Simulation summary

Mo2SSe2Te [Pm] (+2% biaxial strain in the (001) plane, other dimensions held) was studied in rVV10, where its strain energy per atom equals 10.26 meV per atom and its mean in-plane normal stress in the tension-positive convention equals 3.590 GPa. Within HISS, AgZrSe2 [P-3m1] is found to have a single-crystal elastic constant C13 of 55.62 GPa, a single-crystal elastic constant C33 of 110.9 GPa, a single-crystal elastic constant C44 of 15.63 GPa, a Poisson's ratio from the Hill-averaged bulk and shear moduli of 0.353, a longitudinal wave velocity of the polycrystalline aggregate of 4.000 km s⁻¹ and a polycrystalline transverse sound velocity of 1.906 km s⁻¹. La2YCd3 [P-3m1] was studied in DFT (r2SCAN), where its volume equals 29.1 Å³/atom. Within DFT (r2SCAN), BeCuAs [R-3m] is found to have an enthalpy of formation of -0.04 eV per atom. cinnabar (HgS) [P3221] (+2.25% shear strain between [0001] and [1-100]) was studied in r2SCAN+D3(BJ), where its calculated Eg^dir equals 1.751 eV. As measured, unstrained HgS (α (cinnabar), P3121) has a band gap of 2.03 eV (298 K, direct). Y2B3C [Imm2] was studied in DFT-PBEsol, where its enthalpy of formation equals -0.55 eV per atom. In2Ga3P3As2 [R3m] was studied in MACE-MPA-0 (machine-learned potential), where its single-crystal elastic constant C44 equals 26.22 GPa, its Poisson's ratio from the Hill-averaged bulk and shear moduli equals 0.299, its Vickers hardness (empirical model) equals 4.566 GPa, its longitudinal wave velocity of the polycrystalline aggregate equals 4.761 km s⁻¹, its polycrystalline transverse sound velocity equals 2.548 km s⁻¹ and its Debye temperature (elastic) equals 292.5 K. In3P2Sb [I-4m2] (at 1 GPa) was studied in B3LYP, where its calculated Eg^dir equals 0.928 eV. Within hybrid DFT (HSE06), 2H-MoTe2 [P6_3/mmc] (uniaxially strained by -0.5% along [1-100]) is found to have a calculated bandgap energy of 1.20 eV. Measurements on unstrained MoTe2 (2H, P63/mmc) find a band gap of 0.86 eV (300 K, near-infrared transmission in diamond anvil cell). Within hybrid DFT (HSE06), Zr2VCN2 [Cm] is found to have a DOS within ~0.2 eV of EF of 0.566 states/eV per atom. Within hybrid DFT (HSE06), CdGaAsS [R3m] is found to have a volume of 24.1 Å³/atom. Within MACE-MPA-0 (machine-learned potential), La2Cu2I [P-6m2] is found to have a volume of 28.2 Å³/atom. Within DFT-PBEsol, BaIrRhB2 [I-4m2] is found to have an intrinsic resistivity at 300 K of 28.3 μΩ·cm. Within DFT-PBEsol, Ba2CdH6 [P-3m1] is found to have a volume of 13.9 Å³/atom. RbK3SeSO6 [P3m1] was studied in r2SCAN+D3(BJ) (remark: doubtful), where its harmonic mean of the directional hole effective masses equals 6.411 mₑ. Al2Se5 [I4/m] (-0.5% equibiaxial strain in (001)) was studied in DFT (r2SCAN), where its strain energy per atom equals 0.166 meV per atom and its mean in-plane normal stress in the tension-positive convention equals -0.212 GPa.